Calculated properties

r2SCAN+rVV10 gives BaSm2Ti4O12 (Pm) a cell parameter a of 12.158 Å, a unit cell dimension b of 7.601 Å, a c lattice constant of 22.355 Å and a unit cell parameter beta of 90.37 °.

DFT-LDA gives ZnSc2S4 thiospinel an enthalpy of formation of -1.68 eV/atom.

r2SCAN+D3 predicts that TlAgTe2 (I-4m2) has a cell parameter a of 3.517 Å and a c lattice constant of 18.796 Å. When it is measured, a = 3.92, c = 15.22 Å (298 K).

r2SCAN with its own U and V gives Sr4V2O4(Se2O5)(SeO3)4 (Fdd2) (geometry: r2SCAN) a computed energy gap of 3.79 eV. Experimentally, it has a band gap of 2.66 eV (powder, UV-vis diffuse reflectance).

rev-vdW-DF2 predicts that CeRhAs (Pnma) has a volume of 19.9 Å³ per atom. When CeRhAs (Pnma) is measured, the volume is 19.92 Å³/atom (diffraction).

DFT-LDA predicts that polydymite (trinickel tetrasulfide) has an enthalpy of formation of -0.54 eV/atom. Experiment gives it a formation enthalpy of -301.2 kJ/mol (298 K).

HSEsol predicts that CaNb2O6 (Pbcn) has an enthalpy of formation of -3.03 eV/atom. Experimentally, CaNb2O6 (Pbcn) has a formation enthalpy of -2675.2 kJ/mol (298 K).

DFT (PBEsol) gives beta1-trinickel silicide a bulk modulus B_0 of 241 GPa.